## Fe2 Ni3 Pt3 (#99)
EAM (force field) results
B0: 187 GPa

## Si2GeO6 (C2)
r2SCAN+rVV10 results
cell volume per atom: 13 Å³ per atom

## Ge1 Si3 Zr4 (#10)
PET-OMAD-S (machine-learned potential) results
remark: without LO-TO splitting
ω_max(Γ): 358 cm⁻¹

## S1 Se1 W1 (#8), +1.5% uniaxial strain along [010]
PBE+D3(BJ) results
computed bandgap: 0.9 eV
observed: S1 Se1 W1 (P3m1): optical gap = 1.89 eV (film, 1 layer, 4 K, reflectance contrast and photoluminescence)

## Ag1 Cr1 S4 Zr1 (#10)
GGA-PBE results
average first-shell bond length around the S site: 2.583 Å

## B3 AlP
r²SCAN results
cell volume per atom: 20 Å³ per atom

## Cu2 Ge1 Pb1 Se4 (#82), -1.5% biaxial strain in the (001) plane
GGA-PBE results
strain energy: 1.695 meV/atom
avg. in-plane stress (+ = tension): -0.672 GPa

## B8 Cr1 W1 (#12)
GGA-PBE results
cell volume per atom: 8 Å³ per atom

## Ge3 N8 Si1 Sn2 (#8), +1% biaxial strain in the (001) plane
GGA-PBEsol results
strain energy: 3.288 meV/atom
avg. in-plane stress (+ = tension): 4.831 GPa

## Cd1 Mg1 Se2 (#156)
PET-OMat-S (machine-learned potential) results
isotropic shear modulus μ (Hill approximation): 15.89 GPa
VRH Young's modulus: 42.53 GPa
elastic tensor component C11: 66.08 GPa
elastic tensor component C12: 35.60 GPa
elastic tensor component C13: 29.89 GPa
elastic tensor component C33: 71.53 GPa

## Cu10 La1 Na1 (#191)
PET-OMat-S (machine-learned potential) results
cell volume per atom: 15 Å³ per atom

## zinc-blende InAs (F-43m), -2.4% biaxial strain in the (001) plane
r2SCAN+D3(BJ) results
cell volume per atom: 27 Å³ per atom
observed: unstrained InAs (F-43m): volume = 27.79 Å³/atom (diffraction)